Computed values

Formula & Space group & Case & experimental value & Theory & Remark & Result \\
\hline
double perovskite Cs2NaFeCl6 & Fm-3m & - & - & r2SCAN+D4 & with HSE06's ε∞ & maximum phonon frequency at Γ with the non-analytical term correction 298 1/cm \\
elpasolite caesium silver antimony chloride & - & - & volume = 30.32 Å³/atom (213 K, diffraction) & rev-vdW-DF2 & - & V/N 30.4 A^3/atom \\
kagome Fe3Sn2 & R-3m & - & net moment = 1.18 μB/atom (roughly, at 5 K) & PBE0 & - & net magnetization 1.67 μB/atom \\
Cs$_{2}$HgSn$_{3}$S$_{8}$ & P2$_{1}$2$_{1}$2$_{1}$ & on the r2SCAN+rVV10 structure & band gap = 2.72 eV (orthorhombic) & G₀W₀@r2SCAN & - & calculated band gap 3.08 eV \\
Sn$_{2}$Ta$_{2}$O$_{7}$ & Fd$\bar{3}$m & - & - & r2SCANh & - & enthalpy of formation -2.35 eV per atom \\
AlBr$_{3}$ (aluminium tribromide) & P2$_{1}$/c & - & formation enthalpy = -526 kJ/mol (298 K) & PBE0 & it relaxed far from the starting structure & enthalpy of formation -1.26 eV per atom \\
pyrite-type ruthenium(IV) sulfide & - & - & volume = 14.72 Å³/atom (diffraction) & vdW-DF3-opt2 & - & V/N 14.9 A^3/atom \\
rock-salt TaC & Fm-3m & - & volume = 11.04 Å³/atom (diffraction) & r2SCAN+rVV10 & - & V/N 11.1 A^3/atom \\
Pd(IO3)2 & Pbca & - & - & r2SCAN0 & - & enthalpy of formation -0.25 eV per atom \\
huntite-type gadolinium ferroborate & - & - & a = 9.52, c = 7.544 Å (297 K, diffraction) & r²SCAN & - & lattice constant a 9.570 Å; c-axis length 7.585 Å \\
wurtzite InN & P63mc & - & C12 = 104 GPa (298 K); InN (P63mc): C11 = 225 GPa (film, grazing-incidence inelastic x-ray scattering), C13 = 108 GPa (film, grazing-incidence inelastic x-ray scattering) & BEEF-vdW & - & isotropic shear modulus 52.9 GPa; effective isotropic Young modulus Y 138 GPa; isotropic Poisson ratio ν 0.301; single-crystal elastic constant C11 193 GPa; single-crystal elastic constant C12 86.5 GPa; single-crystal elastic constant C13 69.8 GPa \\
Y2C electride & R-3m & - & volume = 22.71 Å³/atom (diffraction) & optB86b-vdW & - & V/N 22.5 A^3/atom \\
FeB-type HfSi & Pnma & - & formation enthalpy = -142 kJ/mol, or -0.737 eV/atom (298 K) & MACE-MPA-0 (a learned potential that was trained on PBE), at its own relaxed structure and not DFT's & - & enthalpy of formation -0.83 eV per atom \\
cubic potassium metatantalate & - & - & refractive index = 2.24 (cubic perovskite, single crystal, paraelectric phase) & RPBE & of the electrons alone, at long wavelengths & index of refraction 2.33; birefringence Δn 0.000 \\
zinc-blende beryllium monosulfide & F$\bar{4}$3m & on the r2SCAN structure & - & HSE & - & calculated minimum vertical gap between the valence and conduction bands 6.79 eV \\
CsGdZnTe$_{3}$ & Cmcm & - & volume = 35.98 Å³/atom (153 K, diffraction) & AM05 & - & V/N 36.7 A^3/atom \\
B2 thallium monochloride & - & - & refractive index = 2.247 (cubic, at 589 nm) & DFT-LDA & of the electrons alone, at long wavelengths & index of refraction 2.52; birefringence Δn 0.000 \\
Ta2AlC MAX phase & P63/mmc & - & bulk modulus = 251 GPa (by compression in a diamond-anvil cell) & r²SCAN & - & bulk modulus B$_{0}$ 208 GPa \\
CsErZnTe3 & Cmcm & on the r2SCAN+rVV10 structure & band gap = 2.12 eV (orthorhombic, approximate) & G₀W₀@r2SCAN & 4f levels left out & calculated minimum vertical gap between the valence and conduction bands 2.74 eV \\
half-Heusler HfCoSb & - & - & - & optB86b-vdW & - & calculated band gap 1.14 eV \\
monazite-type strontium selenate & - & on the r2SCAN structure & - & QSGW & - & calculated minimum vertical gap between the valence and conduction bands 8.78 eV \\
α-cuprous azide & - & - & band gap = 4.17 eV & r2SCANh & - & calculated band gap 2.33 eV \\
xenotime ytterbium(III) phosphate & - & - & volume = 11.52 Å³/atom (diffraction) & vdW-DF-cx & - & V/N 11.7 A^3/atom \\
chalcopyrite AgAlS2 & I-42d & - & volume = 20.80 Å³/atom (diffraction) & vdW-DF-cx & - & V/N 20.9 A^3/atom \\